- SiSe2 [No. 152]: GW (G0W0 from PBE) calculated band gap 2.36 eV; vs expt.: SiSe2 (phase not stated): band gap = 2.4 eV
- Sn2SiGeO8 [No. 71]: HSE calculated band gap 3.43 eV
- MoWO6 [No. 6]: r2SCAN+rVV10 calculated band gap 1.65 eV
- NiRhAs [No. 129], (100) slab, 3.6 Å film: r²SCAN calculated band gap 0.00 eV
- Ti4C3N [R-3m], (11-20) surface, 7.6 Å film: GGA-PBE calculated band gap 0.00 eV
- BiSbSeTe2 [No. 160], 2D slab, 1 layer: LDA (VWN) calculated band gap 0.69 eV
- Ga4SeS3 [No. 8], 2D slab, 2 layers: r2SCAN+rVV10 calculated band gap 2.35 eV
- ReSTe [No. 216], (001) slab, 10.2 Å film: r²SCAN calculated band gap 0.00 eV
- Zn3SSe2 [No. 156]: HSE06@PBE calculated band gap 2.27 eV
- Sb4Se3S3 [No. 10], 2D slab, 2 layers: PBEsol+D3(BJ) calculated band gap 0.29 eV; vs expt.: Sb4Se3S3 (alloy, Pnma): band gap = 1.33 eV (nanostructure, optical absorption)
- W2Se3S [No. 8], 2D slab, 2 layers: HSE06@PBE calculated band gap 1.69 eV
- Ta2Hf2ZrN5 [No. 44]: GGA-PBE calculated band gap 0.00 eV
- ZnMgGeO4 [No. 12]: HSE06@PBE calculated band gap 4.24 eV
- Si5C4Ge [No. 1]: GGA-PBE calculated band gap 0.00 eV
- Zn4Li4AsP3 [No. 215]: HSE06@PBE calculated band gap 1.70 eV
- Si3C [No. 160], (11-20) slab, 13.2 Å film: GGA-PBEsol calculated band gap 0.00 eV
- In2CS [R3m], (11-20) surface, 5.7 Å film: GGA-PBEsol calculated band gap 0.42 eV
- wurtzite MgTe, (10-10) slab, 12.0 Å film: HSE06@PBE calculated band gap 3.19 eV; vs expt.: bulk MgTe (β, wurtzite, P63mc): band gap = 3.49 eV (direct)
- rhombohedral perovskite GaLaO3: PBE+D3 calculated band gap 3.33 eV; vs expt.: GaLaO3 (orthorhombic perovskite, Pnma): band gap = 4.4 eV
- TiO2-B, (001) slab, 18.8 Å film: GGA-PBEsol calculated band gap 2.54 eV; vs expt.: TiO2 (TiO2 (B), C2/m): band gap = 3.0 eV (n-type)
- BN, film, in (110) orientation,, about 8 Å thick, with In for the outermost B: HSE calculated band gap 0.00 eV
- ferroelectric TaLiO3, (11-20) slab, 10.2 Å film: revPBE calculated band gap 3.39 eV; vs expt.: bulk TaLiO3 (R3c): band gap = 4.7 eV
- Al2SbAs [No. 115]: r²SCAN calculated band gap 1.05 eV
- FeB-type TiSi [Pnma], (100) surface, 9.8 Å film: vdW-DF-cx calculated band gap 0.00 eV; vs expt.: bulk TiSi (Pnma): band gap = 0 eV (metallic, no gap)